First-principles data

A free-standing 2D crystal of CrGeTe₃ was studied in DFT-PBEsol, where its lattice constant a equals 6.788 Å, its mean NN distance equals 2.584 Å, its distance between the outermost atomic planes equals 3.401 Å, its shortest Te–neighbor distance in the first coordination shell equals 2.600 Å and its maximum first-shell bond length around tellurium equals 2.728 Å.
Within SevenNet-l3i5 (machine-learned potential), YLu₂F₉ (No. 164) (+3% uniaxial strain along [11-20]) is found to have a strain-induced change in total energy of 4.902 meV/atom and an applied uniaxial stress (σ > 0 for tension) of 3.626 GPa.
Within MACE-MPA-0 (machine-learned potential), YLiOS (No. 156) is found to have a lowest optical phonon frequency at Γ (imaginary shown as negative) of 106.5 1/cm.
Co₂PdNiGe₄ (No. 6) was studied in PET-OMat-S (machine-learned potential), where its cell volume per atom equals 14 Å^3/atom.
Within SevenNet-0 (machine-learned potential), SrHfRu₆Si₄ (No. 191) is found to have an E_f of -0.5 eV/atom.
NaYbS₂ (No. 166) (+2% uniaxial strain along [0001]) was studied in DFT-PBEsol (remark: 4f levels left out), where its strain-induced change in total energy equals 1.565 meV/atom and its applied uniaxial stress (σ > 0 for tension) equals 1.303 GPa.
Within DFT-PBEsol, SnCSi (No. 156) is found to have a N(E) within ~0.4 eV of EF of 0.282 states/eV per atom.
LiHS (No. 40) was studied in DFT-PBEsol, where its maximum first-shell bond length around sulfur equals 1.361 Å.
Within HSEsol, Li6MgCl8 (Fm-3m) (-2.25% biaxial strain in the (110) plane) is found to have a calculated band gap of 7.6 eV.
Within DFT-PBE, Ca₃SSe₂ (No. 187) is found to have a lattice constant a of 4.102 Å, a unit-cell parameter c of 21.13 Å, a mass density of 3.345 g/cc and a mean NN distance of 2.932 Å.
TaNb3As2Sb2 (Pmm2) was studied in DFT-r2SCAN, where its lowest optical phonon frequency at Γ (imaginary shown as negative) equals 57.53 1/cm.
α-Fe was studied in revPBE, where its magnetic moment equals 2.2 μB/atom. In experiments on Fe (Im-3m), the saturation moment per atom is 2.216 μB (near 0 K).
Within DFT-PBE, BiSb (R3m) is found to have a cell volume per atom of 34 Å^3/atom.
SnOS (No. 198) (+3% uniaxial strain along [110], other dimensions held) was studied in DFT-r2SCAN, where its calculated band gap equals 0.2 eV.
InGaPAs (No. 24) (-1.5% uniaxial strain along [010]) was studied in DFT-PBEsol, where its maximum first-shell bond length around gallium equals 2.469 Å and its average lateral strain equals 0.510 %.
Within PET-OMat-S+D3(BJ) (machine-learned potential), Cd5SeTe4 (I-4) (+4.5% uniaxial strain along [110], other dimensions held) is found to have a strain-induced change in total energy of 11.90 meV/atom and an applied uniaxial stress (σ > 0 for tension) of 2.472 GPa.
Within MACE-MPA-0+D3(BJ) (machine-learned potential), Mg₃Hg₃Zn₂S₈ (No. 12) is found to have a lowest optical phonon frequency at Γ (imaginary shown as negative) of -79.94 1/cm.
SiSnO4 (Cmmm) was studied in DFT-PBE, where its CBM effective mass equals 0.25 m_e.
rock salt GeC (No. 225) was studied in GFN1-xTB (tight binding), where its cell volume per atom equals 11 Å^3/atom.
B₆O (No. 166) (-4.5% uniaxial strain along [0001]) was studied in DFT-PBEsol, where its cell volume per atom equals 7 Å^3/atom. As measured, unstrained B6O (R-3m) has a volume of 7.37 Å³/atom (diffraction).
Mg₆Fe₁₆P₇ (No. 225) was studied in DFT-PBE, where its cell volume per atom equals 12 Å^3/atom.
Within SCAN, Ti₂Ni₂GeSi (No. 11) (-1% biaxial strain in the (010) plane) (remark: doubtful: the average over energy may be far from the value at the Fermi level itself, and can even change the other way) is found to have a N(E) within ~0.4 eV of EF of 0.489 states/eV per atom.
m-ZrO₂ was studied in DFT-PBE, where its calculated band gap equals 3.7 eV. Measurements on ZrO2 (P21/c) find a band gap of 5.83 eV (monoclinic, direct).
Within DFT-PBEsol, orthorhombic Ba2SiO4 (Pnma) (+1.5% biaxial strain in the (010) plane) (remark: doubtful) is found to have a shortest Ba–neighbor distance in the first coordination shell of 2.635 Å.